Calculated properties

Compound	Space group	Case	measured	Theory	Remark	Result
AsNV₃	Cmcm	-	-	GGA-PBEsol	-	G 81 GPa; elastic modulus 217 GPa
SSc	P6₃/mmc	-	SSc (Fm-3m): formation enthalpy = -413 kJ/mol (powder, 298 K, mass-loss Knudsen effusion)	r²SCAN	-	ΔHf -2.1 eV per atom
alpha-SnS	Pnma	-	-	AFQMC on cohesion (against r²SCAN+rVV10)	-	ΔE_coh (AFQMC − DFT) -0.02 eV per atom
half-Heusler BiNiSc (331)	F-43m	no spin	-	r²SCAN	may be polar	γ_surf 1.4 J/m²
BaO₉Te₄	C2/c	-	-	HSE	-	theoretical band-gap energy 4.3 eV
Hf₄TcZn₃ (001)	P4/mmm	-	-	r²SCAN	-	γ_surf 1.7 J/m²
GdHg₃ (10-10)	P6₃/mmc	-	-	r²SCAN	-	work function Φ 3.9 eV
half-Heusler BiLaPd	-	-	-	r²SCAN+rVV10	-	magnetization M 0.0 μB per atom
F₆PbV	P-1	-	-	r²SCAN	-	density ρ 5.13 g/cc; energy above the convex hull of competing phases 2 meV atom⁻¹; cohesion energy 4.53 eV per atom
FeSi-type RuSi	P213	-	RuSi (phase not stated): formation enthalpy = -84.5 kJ/mol (298 K)	the RPA on formation and cohesion (on r²SCAN's orbitals)	-	formation energy E_f at the RPA level -0.61 eV per atom; cohesive energy E_coh from ACFDT-RPA 6.13 eV per atom
Fe8Co	I4/mmm	-	-	r²SCAN	-	r2SCAN saturation magnetization μ_0M_s 2.58 T
CNNaS	Pnma	-	volume = 19.36 Å³/atom (diffraction)	r²SCAN+rVV10	-	average volume per atom 18 Å³ per atom
FeGa₂O₄	Imma	-	-	r²SCAN+U	-	magnetization M 0.0 μB per atom
Ga₂O₄V	P4₁22	-	-	r²SCAN+U	-	K0 202 GPa
L21 Co₂GaNb	-	-	-	r²SCAN	-	density ρ 8.96 g/cc; energy above the convex hull of competing phases -117 meV atom⁻¹; cohesion energy 5.03 eV per atom; density of states at the Fermi level 0.20 per eV per atom
O₃Sn₂	R-3	-	-	r²SCAN+rVV10	-	magnetization M 0.0 μB per atom
Co₅Ni	P-62m	-	-	PBEsol+DMFT at 600 K with a fixed double counting	-	magnetic-ion share of the DMFT DOS at the gap edge where that share is smaller (0 if gapless or if a wide band sets the gap) 0.00 %; DMFT average long-lived local moment per Co atom 0.76 μB
CsPaO3	Pm-3m	-	-	HSE	-	average volume per atom 17 Å³ per atom
P₂PbS₆	R3	-	-	r²SCAN+rVV10	-	density ρ 3.66 g/cc; energy above the convex hull of competing phases 138 meV atom⁻¹; cohesion energy 3.44 eV per atom
Al₂AuCuS₄	I-42m	-	-	HSE	-	theoretical direct gap Eg^dir 2.15 eV; density ρ 4.66 g/cc; energy above the convex hull of competing phases 93 meV atom⁻¹
hexagonal FeInO₃	P6₃/mmc	-	-	r²SCAN+U	-	spin-spiral energy gain over the lowest collinear state 12.1 meV per magnetic atom; real-space periodicity of the spiral magnetic order 5 angstrom; deviation from collinearity of the nearest mutually rotated spins in the spin spiral 60 °; twist rate of the spin spiral 718 ° per nm
TlNi2S2	I4/mmm	-	-	r²SCAN	the magnetic order is undecided	maximum local magnetic moment 1.02 μB; spontaneous magnetization 0.00 T; absolute value of the spin polarization at EF 0.00 %; energetic preference for ferromagnetism over the lowest-lying alternative ordering -2 meV per magnetic atom
cubic AsB	-	-	shear modulus = 128 GPa (zinc blende, single crystal, from measured elastic constants), Young's modulus = 388 GPa (cubic, single crystal)	r²SCAN+rVV10	-	G 138 GPa; elastic modulus 313 GPa
GeTi₂	P-62m	-	-	r²SCAN	-	magnetization M 0.0 μB per atom